{"formula": "V5Mo3", "sg": "P4/mmm", "xc": "r2SCAN meta-GGA", "formation enthalpy [eV atom⁻¹]": -0.10}
{"formula": "TaMnRh6", "sg": "P4/mmm", "xc": "r2SCAN meta-GGA", "formation enthalpy [eV atom⁻¹]": -0.43}
{"formula": "CsNpS2", "sg": "P6_3/mmc", "xc": "r2SCAN+rVV10", "formation enthalpy [eV atom⁻¹]": -1.93}
{"formula": "lithium cuprate", "sg": "C2/m", "experimental value": "Li2CuO2 (Immm): formation enthalpy -780.6 kJ/mol (powder, 298 K, HCl solution calorimetry at room temperature)", "xc": "r2SCAN+U", "formation enthalpy [eV atom⁻¹]": -1.58}
{"formula": "PtAu3", "sg": "I4/mmm", "xc": "r2SCAN meta-GGA", "formation enthalpy [eV atom⁻¹]": 0.03}
{"formula": "FeTeS", "sg": "Pmn2_1", "xc": "r2SCAN meta-GGA", "formation enthalpy [eV atom⁻¹]": -0.20}
{"formula": "LaNiPdGa", "sg": "P-3m1", "xc": "r2SCAN meta-GGA", "formation enthalpy [eV atom⁻¹]": -0.67}
{"formula": "Pr5Rh4Sn10", "sg": "P4/mbm", "xc": "r2SCAN meta-GGA", "formation enthalpy [eV atom⁻¹]": -0.80}
{"formula": "Ho6CoBi2", "sg": "P-62m", "xc": "r2SCAN+rVV10", "formation enthalpy [eV atom⁻¹]": -0.56}
{"formula": "Y2Ni5C3", "sg": "P4/mbm", "xc": "r2SCAN meta-GGA", "formation enthalpy [eV atom⁻¹]": -0.37}
{"formula": "Mn2FeRu", "sg": "I4/mmm", "xc": "r2SCAN meta-GGA", "formation enthalpy [eV atom⁻¹]": -0.03}
{"formula": "BaSn2P2", "sg": "P4_2mc", "xc": "r2SCAN+rVV10", "formation enthalpy [eV atom⁻¹]": -0.56}
{"formula": "SrCuW2O8", "sg": "P-1", "xc": "r2SCAN meta-GGA", "formation enthalpy [eV atom⁻¹]": -2.29}
{"formula": "MgIn3Sn2", "sg": "Cmmm", "xc": "r2SCAN meta-GGA", "formation enthalpy [eV atom⁻¹]": 0.03}
{"formula": "Nb5Rh4Zn", "sg": "P4/mmm", "xc": "r2SCAN meta-GGA", "formation enthalpy [eV atom⁻¹]": -0.37}
{"formula": "MgTcF6", "sg": "P-31c", "xc": "r2SCAN meta-GGA", "formation enthalpy [eV atom⁻¹]": -2.99}
{"formula": "ordered LaCo2Ga0.5Al0.5", "sg": "P-3m1", "xc": "r2SCAN meta-GGA", "formation enthalpy [eV atom⁻¹]": -0.23}
{"formula": "ZnAtO3(OH)", "sg": "Cc", "xc": "r2SCAN meta-GGA", "formation enthalpy [eV atom⁻¹]": -0.82}
{"formula": "SrLa4Mg5", "sg": "P4/mmm", "xc": "r2SCAN meta-GGA", "formation enthalpy [eV atom⁻¹]": -0.11}
{"formula": "MnOAt2", "sg": "C2/m", "xc": "r2SCAN+U+rVV10", "formation enthalpy [eV atom⁻¹]": -0.70}
{"formula": "NiCuH", "sg": "P4/mmm", "xc": "r2SCAN meta-GGA", "formation enthalpy [eV atom⁻¹]": 0.00}
{"formula": "Y3Sb2Te", "sg": "P-3m1", "xc": "r2SCAN+rVV10", "formation enthalpy [eV atom⁻¹]": -1.50}
{"formula": "LaNiGa2Ge", "sg": "Imm2", "xc": "r2SCAN meta-GGA", "formation enthalpy [eV atom⁻¹]": -0.61}
{"formula": "Rb4IrSbCl12", "sg": "P4/mmm", "xc": "r2SCAN+rVV10", "formation enthalpy [eV atom⁻¹]": -1.60}